Simulation summary

With PBEsol, we obtain for tetragonal ordered GaAs0.875Sb0.125 [#115] (remark: without LO-TO splitting) a maximum zone-center phonon frequency (no LO-TO splitting) of 262 cm⁻¹.
Calculations on tetragonal Rb2SnSrTe4 [#121] with PET-MAD-S 1.6 (machine-learned potential) (remark: without LO-TO splitting) yield a maximum zone-center phonon frequency (no LO-TO splitting) of 177 cm⁻¹.
With HSE06, we obtain for tetragonal Cd2CuInS4 [#121] (remark: without LO-TO splitting) a maximum zone-center phonon frequency (no LO-TO splitting) of 314 cm⁻¹.
Calculations on tetragonal AuMgY2 [#123] with HISS (remark: without LO-TO splitting) yield a maximum zone-center phonon frequency (no LO-TO splitting) of 233 cm⁻¹.
Calculations on GaAl2N3 [P4/nmm] (at 5 GPa) with PBEsol (remark: without LO-TO splitting) yield a maximum zone-center phonon frequency (no LO-TO splitting) of 812 cm⁻¹.
With MACE-MPA-0 (machine-learned potential), we obtain for SrMgZnIn2 [I-4m2] (remark: without LO-TO splitting) a maximum zone-center phonon frequency (no LO-TO splitting) of 189 cm⁻¹.
Calculations on A15 Fe [#223] with MEAM (force field) (remark: without LO-TO splitting) yield a maximum zone-center phonon frequency (no LO-TO splitting) of 378 cm⁻¹.
Calculations on HgTl2PbCl4 [C2/m] (-2% biaxial strain in the (100) plane) with PBEsol (remark: without LO-TO splitting) yield a maximum zone-center phonon frequency (no LO-TO splitting) of 202 cm⁻¹.
With PBEsol, we obtain for CrSn2 [P6222] (remark: not the ground state; without LO-TO splitting) a maximum zone-center phonon frequency (no LO-TO splitting) of 190 cm⁻¹.
Calculations on V2IrC [R3m] (+0.5% uniaxial strain along [11-20]) with r²SCAN (remark: without LO-TO splitting) yield a maximum zone-center phonon frequency (no LO-TO splitting) of 735 cm⁻¹.
Calculations on orthorhombic Au3Pd2 [#71] with SevenNet-0 (machine-learned potential) (remark: without LO-TO splitting) yield a maximum zone-center phonon frequency (no LO-TO splitting) of 131 cm⁻¹.
With r²SCAN, we obtain for trigonal SiTa2 [#164] (biaxial ε∥ = -1%, (10-10) plane) (remark: without LO-TO splitting) a maximum zone-center phonon frequency (no LO-TO splitting) of 434 cm⁻¹.
Calculations on wurtzite CdTe with PBEsol (remark: without LO-TO splitting) yield a maximum zone-center phonon frequency (no LO-TO splitting) of 144 cm⁻¹. Measurements on CdTe (F-43m) find a highest zone-centre phonon of 141 cm⁻¹ (Raman scattering).
Calculations on 2H-CuO2Y (biaxial ε∥ = +1%, (0001) plane) with PBEsol (remark: without LO-TO splitting) yield a maximum zone-center phonon frequency (no LO-TO splitting) of 728 cm⁻¹.
With r2SCAN+D3(BJ), we obtain for HfPtS3Te [P3m1] (remark: without LO-TO splitting) a maximum zone-center phonon frequency (no LO-TO splitting) of 320 cm⁻¹.
Calculations on monoclinic Cl2INZn3 [#6] with r2SCAN+rVV10 (remark: without LO-TO splitting) yield a maximum zone-center phonon frequency (no LO-TO splitting) of 607 cm⁻¹.